crystal, space group, case, method, remark, result, observed
Co3Al2, P4/mmm, -, optPBE-vdW, doubtful, DOS within ~0.2 eV of EF 0.686 states/eV per atom; degree of spin polarisation around EF -27.32 %, -
Ga2AgIr4Fe, P4/mmm, -, SCAN+rVV10, -, DOS within ~0.2 eV of EF 0.460 states/eV per atom; degree of spin polarisation around EF -1.08 %; largest atomic spin magnetic moment 3.362 μ_B, -
GaLiPdPt, P4mm, -, PBEsol, -, DOS within ~0.2 eV of EF 0.284 states/eV per atom; Fermi velocity averaged over the Fermi surface 6.796 10⁵ m/s, -
Sc4GeTe3, Pm-3m, -, HSE06, doubtful, DOS within ~0.2 eV of EF 0.307 states/eV per atom, -
BiNiO3, Imma, -, r2SCAN, -, DOS within ~0.2 eV of EF 0.185 states/eV per atom; degree of spin polarisation around EF 77.94 %; largest atomic spin magnetic moment 0.991 μ_B, "BiNiO3 (P-1): ordered moment 1.76 μB (for Ni, 5 K, neutron powder diffraction)"
IrNa2F6, P-31m, -, rev-vdW-DF2, -, DOS within ~0.2 eV of EF 0.845 states/eV per atom; degree of spin polarisation around EF -97.32 %; largest atomic spin magnetic moment 0.696 μ_B, -
NbTa, Cmmm, on the lattice of NbMo, MS2, -, DOS within ~0.2 eV of EF 1.307 states/eV per atom; Fermi velocity averaged over the Fermi surface 5.731 10⁵ m/s, -
Bi2Ni3Te2, C2/m, -, PBEsol, "doubtful: the average over energy may be far from the value at the Fermi level itself, and can even change the other way", DOS within ~0.2 eV of EF 0.580 states/eV per atom, -
1T-VTe2, P-3m1, uniaxial strain ε = +1% along [0001], rev-vdW-DF2, -, DOS within ~0.2 eV of EF 0.733 states/eV per atom; Fermi velocity averaged over the Fermi surface 2.884 10⁵ m/s; degree of spin polarisation around EF 4.54 %; largest atomic spin magnetic moment 0.778 μ_B; K_MCA (> 0 for an easy axis) -1.305 MJ/m³; orbital moment m_orb of the most strongly magnetic element -0.010 μ_B, -
Ru3V2Y, P4/mmm, -, PBEsol, -, DOS within ~0.2 eV of EF 0.885 states/eV per atom, -
Ti2RuO6, P312, -, r2SCAN, -, DOS within ~0.2 eV of EF 0.296 states/eV per atom; degree of spin polarisation around EF -99.85 %; largest atomic spin magnetic moment 1.365 μ_B, -
NiAu3In, I4mm, at 20 GPa, LAK, -, DOS within ~0.2 eV of EF 0.409 states/eV per atom, -
Al2Ni2PdCu, Amm2, -, r²SCAN+rVV10, -, DOS within ~0.2 eV of EF 0.442 states/eV per atom, -
GaRuV, P6_3/mmc, fixed VNiGa cell, rMS-RPBEl, -, DOS within ~0.2 eV of EF 0.582 states/eV per atom, -
PtSnTiTe6, Cm, "biaxially strained by -3.6% in the (010) plane, cell otherwise fixed", rev-vdW-DF2, -, DOS within ~0.2 eV of EF 0.379 states/eV per atom; strain-induced change in total energy 20.44 meV/atom; ⟨σ∥⟩ (tension positive) -3.667 GPa, -
CuCa, P6_3/mmc, -, r2SCAN, doubtful, DOS within ~0.2 eV of EF 0.511 states/eV per atom, -
NiAs-type SnPt, -, strained +3.6% in shear between [11-20] and [1-100], LDA, -, DOS within ~0.2 eV of EF 0.385 states/eV per atom; Fermi velocity averaged over the Fermi surface 9.311 10⁵ m/s; strain-induced change in total energy 1.221 meV/atom; shear stress 0.689 GPa, -
NiPtGeSi, P4mm, -, HSE06, -, DOS within ~0.2 eV of EF 0.169 states/eV per atom; Fermi velocity averaged over the Fermi surface 8.326 10⁵ m/s, -
C40 TiSi2, P6_222, -, LDA, -, DOS within ~0.2 eV of EF 0.408 states/eV per atom, -
SnTe2, R-3m, -, LDA, -, DOS within ~0.2 eV of EF 0.527 states/eV per atom, -
CdMg5, Amm2, fixed Mg5In cell, BLYP, -, DOS within ~0.2 eV of EF 0.399 states/eV per atom, -
Co3Fe2Mn5, P4/mmm, "(100) biaxial strain, ε = +2%", SOGGA, "doubtful: the average over energy may be far from the value at the Fermi level itself, and can even change the other way", DOS within ~0.2 eV of EF 0.974 states/eV per atom, -
GaZn2Ca, R-3m, -, r2SCAN, -, DOS within ~0.2 eV of EF 0.395 states/eV per atom; shear modulus (VRH average) 26.48 GPa; E_VRH 67.81 GPa; elastic stiffness constant C11 123.1 GPa; elastic stiffness constant C12 38.04 GPa; elastic stiffness constant C13 25.07 GPa, -
In3Ta2, P4/m, -, HSE06, -, DOS within ~0.2 eV of EF 0.472 states/eV per atom; shear modulus (VRH average) 49.01 GPa; E_VRH 130.2 GPa; elastic stiffness constant C11 197.1 GPa; elastic stiffness constant C12 99.60 GPa; elastic stiffness constant C13 91.37 GPa, -
Hf2CN, C2/m, at 3 GPa, PBEsol, -, DOS within ~0.2 eV of EF 0.222 states/eV per atom, -
Sc2S, P6_3mc, at 1 GPa, LAK, -, DOS within ~0.2 eV of EF 0.895 states/eV per atom, -
CoHf2Si2, C2/m, -, vdW-DF-cx, -, DOS within ~0.2 eV of EF 0.643 states/eV per atom, -
Cs4PtO4, C2/m, -, PBEsol, -, DOS within ~0.2 eV of EF 1.235 states/eV per atom, -
Nb4Ti, C2/m, uniaxial strain ε = -0.8% along [100], LDA, -, DOS within ~0.2 eV of EF 1.521 states/eV per atom, -
VSe, P6_3/mmc, "+2.4% strain along the [1-100] axis, no transverse cell relaxation", LDA, not the ground state, DOS within ~0.2 eV of EF 1.081 states/eV per atom; Fermi velocity averaged over the Fermi surface 2.180 10⁵ m/s; degree of spin polarisation around EF 63.26 %; largest atomic spin magnetic moment 2.818 μ_B, -
RhRu7, Fm-3m, on the lattice of RhCo7, PBEsol, doubtful, DOS within ~0.2 eV of EF 0.728 states/eV per atom, -
TaZr5Ge4, P4/m, "biaxially strained by +2% in the (001) plane, cell otherwise fixed", r2SCAN, "doubtful: the k-mesh, or the interpolation on it, may be too coarse", DOS within ~0.2 eV of EF 0.656 states/eV per atom, -